At the GGA-PBEsol level, B$_{4}$Co$_{2}$Mn in Immm (magnetic moments in a 90° spiral) shows a largest spin moment on one atom of 1.385 μB, an energy relative to the parallel start of 8.012 meV per Mn atom and a density of states within about 0.4 eV of the Fermi level of 0.460 states/eV per atom.
According to vdW-DF-cx, GaHgVZn in I4/mmm has a calculated band gap of 0.00 eV.
At the r²SCAN level, Co$_{2}$W in Fd$\bar{3}$m shows a bulk modulus of 234 GPa.
At the PET-OMAD-S (machine-learned potential) level, As$_{3}$AuCa$_{2}$Cu$_{4}$ in P$\bar{4}$m2 shows an elastic constant C44 of 14.34 GPa, a Poisson's ratio (Hill average) of 0.385, a longitudinal speed of sound in a polycrystal of 3.971 km/s, a transverse speed of sound in a polycrystal of 1.720 km/s and an elastic Debye temperature of 223.9 K.
At the r²SCAN level, Si$_{4}$TiV in F222 (+1.5% (001) biaxial strain) shows a density of states within about 0.2 eV of the Fermi level of 0.317 states/eV per atom, an energy relative to the unstrained cell of 6.386 meV/atom and a mean in-plane stress, positive in tension of 5.001 GPa.
According to SOGGA, a two-dimensional (2D) nanosheet of S$_{3}$SeSnW (remark: doubtful) has a work function of 5.26 eV.
According to DFT-LDA, C$_{6}$CoCs$_{2}$LiN$_{6}$ in Fm$\bar{3}$m has a hole mass (harmonic mean over directions) of 3.958 m_e.
At the HSE level, cubic potassium niobate ([001] axis strained uniaxially by +2%) shows a density of 4.678 g/cm³, a mean distance to the nearest neighbour of 2.157 Å, a shortest distance from K to its first shell of neighbours of 2.805 Å, a longest distance from K to its first shell of neighbours of 2.838 Å and a mean transverse strain of -0.323 %. Experiment gives unstrained KNbO3 (cubic perovskite, Pm-3m) a density of 4.634 g/cm³ (calculated from crystal structure).
At the r2SCAN+D3(BJ) level, NbS$_{2}$Se$_{4}$Ti$_{2}$ in P3m1 shows an energy of formation of -1.18 eV/atom.
At the AM05 level, Rb2LiCrI6 in P-3m1 ((0001) plane strained biaxially by -2.25%) shows a largest spin moment on one atom of 2.979 μB.
According to r²SCAN, ordered In$_{0.5}$Ga$_{0.375}$Al$_{0.125}$P in P$\bar{4}$m2 (remark: doubtful) has an extinction coefficient at 589 nm of 0.184 and a refractive index at 193 nm of 1.427.
According to GGA-PBEsol, AuAlSe2 in R-3m has a mean electron mass of 0.15 m_e.
According to r²SCAN, LaTaN2O in Fmmm (+3% uniaxial strain along [100], other dimensions held) has a mean electron mass of 0.38 m_e.
At the GGA-PBEsol level, CoPd$_{5}$ in P$\bar{6}$m2 (-0.8% (0001) biaxial strain) shows a strain normal to the (0001) plane of 0.700 %.
At the WC level, AgPd$_{2}$W in P4/mmm (under 16 GPa) shows a density of states within about 0.2 eV of the Fermi level of 0.928 states/eV per atom and a mean Fermi velocity of 3.755 10⁵ m/s.
At the HSE06+D3 level, CHN$_{5}$O$_{3}$ in Cc shows a calculated smallest direct gap of 4.885 eV.
At the MACE-MPA-0 (machine-learned potential) level, Tl2NiSnTe4 in I-42m shows a volume of 32.3 Å³/atom.
At the HSE level, AsInLaSe$_{4}$Tl in P2/m (remark: doubtful: it includes the strain energy of another functional's geometry) shows an energy of formation of -0.81 eV/atom.
At the PBEsol+DMFT level, Al$_{2}$CoMn in P4/mmm shows a largest lasting moment of a d shell in the paramagnet of 1.500 μB, a largest instantaneous moment of a d shell of 2.307 μB and a mass enhancement of the quasiparticles of 2.723.
At the HSE level, ClHOSr in P6$_{3}$mc shows a calculated band gap of 6.55 eV.
At the HSE level, bcc tin (under 1.5 GPa) shows a calculated band gap of 0.00 eV. Measurements on Sn (Fd-3m) at ambient pressure find a band gap of 0 eV (at an unstated temperature).
According to LAK, SeTeZr in P3m1 has a density of states within about 0.2 eV of the Fermi level of 0.188 states/eV per atom.
At the HSE level, Cd$_{2}$Pb$_{3}$Te$_{5}$ in R$\bar{3}$m shows a calculated band gap of 0.41 eV.
According to HSE06@PBE, ordered Ba$_{0.5}$Sr$_{0.5}$HfO$_{3}$ in P4/mmm has a calculated band gap of 5.43 eV.